Calculations on SiO2 (Fd-3m) with LDA yield a computed E_g (direct) of 6.598 eV. In the lab, SiO2 (P42/mnm) shows an optical gap of 8.75 eV (single crystal, 290 K, optical absorption threshold).

With SOGGA, we obtain for MgZr3C2 (P63/mmc) a volume of 16.7 A^3/atom.

Calculations on Rb2Si3Te5 (C2/m) with PET-MAD-S 1.6 (machine-learned potential) (remark: without LO-TO splitting) yield a highest phonon wavenumber at q = 0 (without LO–TO splitting) of 324 cm^-1.

Calculations on Sr2ScTaO6 (P4/mmm) with SevenNet-0 (machine-learned potential) yield an arithmetic mean of the Voigt and Reuss shear moduli of 82.38 GPa, a VRH-averaged elastic modulus E of 208.8 GPa, a c11 of 312.4 GPa, a c12 of 78.14 GPa, a c13 of 74.68 GPa and a c33 of 269.1 GPa.

With r2SCAN+rVV10, we obtain for InGa2N2Sb (P3m1) a mass density of 6.095 g/cm^3, an average nearest-neighbour interatomic distance of 2.116 angstrom, an a-axis length of 3.292 angstrom and a mean radius of the first coordination shell around the gallium site of 1.993 angstrom.

With GAM, we obtain for Lu4FeZn3 (P4/mmm) a volume of 21.5 A^3/atom.

With PET-OMat-S (machine-learned potential), we obtain for ordered Ge0.5Sn0.5TiC (I-4m2) (remark: without LO-TO splitting) a highest phonon wavenumber at q = 0 (without LO–TO splitting) of 640 cm^-1.

Calculations on ordered SrCd0.5Zn0.5OTe (P3m1) with r²SCAN yield a formation enthalpy of -1.76 eV atom⁻¹.

With PBEsol, we obtain for MoNbCN (P4/mmm) a computed band gap of 0.00 eV.

With PBEsol, we obtain for Fe3CoN4 (P-43m) (+1.5% biaxial strain in the (001) plane, other dimensions held) an electronic density of states near the Fermi level (within about 0.2 eV) of 0.561 states/eV per atom, a ΔE vs. the undeformed cell of 7.760 meV/atom and an average in-plane normal stress (+ tensile, − compressive) of 8.850 GPa.

With PBEsol, we obtain for Na2O (sodium monoxide) (I41/amd) a volume of 15.5 A^3/atom. In experiments on Na2O (Fm-3m), the volume is 14.25 Å³/atom (diffraction).

Calculations on CrCl6 (P-31m) with LDA yield a net magnetic moment μ of 0.02 μB/atom.